First-principles data

formula; symmetry; experimental value; method; remark; result
tetragonal BaSm2PtO5 (barium samarium platinum oxide); No. 127; -; DFT-HSE06; 4f levels left out; "calculated minimum direct band gap 4.02 eV; calculated band gap with SOC 3.75 eV"
orthorhombic MgCdZn3O5 (magnesium cadmium zinc oxide); No. 33; -; DFT-HSE06; -; "calculated minimum direct band gap 2.50 eV; density 5.41 g cm⁻³; signed distance to the hull of all other phases (positive above) 31 meV per atom"
LiNiAlO4; P4122; -; r²SCAN+U; -; calculated minimum direct band gap 2.32 eV
orthorhombic KNa2AuO2 (potassium sodium gold oxide); No. 72; -; DFT-HSE06; -; "calculated minimum direct band gap 3.06 eV; calculated band gap with SOC 2.72 eV"
Zr3Pd3Sb4; I-43d; -; DFT-HSE06; -; calculated minimum direct band gap 1.12 eV
monoclinic HgTiO3 (mercury titanium oxide); No. 12; -; DFT-r2SCAN; -; calculated minimum direct band gap 2.61 eV
monoclinic TiC2O6; No. 14; -; DFT-r2SCAN; -; calculated minimum direct band gap 2.40 eV
tetragonal BeAu2O4 (beryllium gold oxide); No. 88; -; DFT-HSE06; -; "calculated minimum direct band gap 3.00 eV; calculated band gap with SOC 2.47 eV"
orthorhombic CaGaI3 (calcium gallium iodide); No. 62; -; DFT-HSE06; -; calculated minimum direct band gap 3.72 eV
Sr3InN3; P63/m; -; DFT-HSE06; -; calculated minimum direct band gap 1.31 eV
orthorhombic Ga2InAsSe3; No. 25; -; DFT-HSE06; -; "calculated minimum direct band gap 1.27 eV; calculated band gap with SOC 1.24 eV"
pseudobrookite-type Ti2MgO5; -; band gap 3.4 eV (pseudobrookite), density 3.58 g/cm³; DFT-HSE06; -; "calculated minimum direct band gap 4.58 eV; density 3.68 g cm⁻³; signed distance to the hull of all other phases (positive above) -9 meV per atom"
monoclinic Mg7Be16N15 (magnesium beryllium nitride); No. 12; -; SCAN; -; calculated minimum direct band gap 2.21 eV
tetragonal GaPO4; No. 82; "GaPO4 (P3121): band gap 7.1 eV; GaPO4 (trigonal (quartz form), P3121): density 3.54 g/cm³ (X-ray density)"; DFT-HSE06; -; "calculated minimum direct band gap 7.00 eV; density 2.95 g cm⁻³; signed distance to the hull of all other phases (positive above) -90 meV per atom"
BiScO4; P2/c; -; HSE06+D3; -; "calculated minimum direct band gap 2.97 eV; calculated band gap with SOC 2.97 eV; density 7.21 g cm⁻³; signed distance to the hull of all other phases (positive above) 39 meV per atom"
orthorhombic Mg5Cs6As4S2; No. 72; -; HSE06+D3; -; "calculated minimum direct band gap 2.44 eV; calculated band gap with SOC 2.32 eV; density 4.20 g cm⁻³; signed distance to the hull of all other phases (positive above) 15 meV per atom"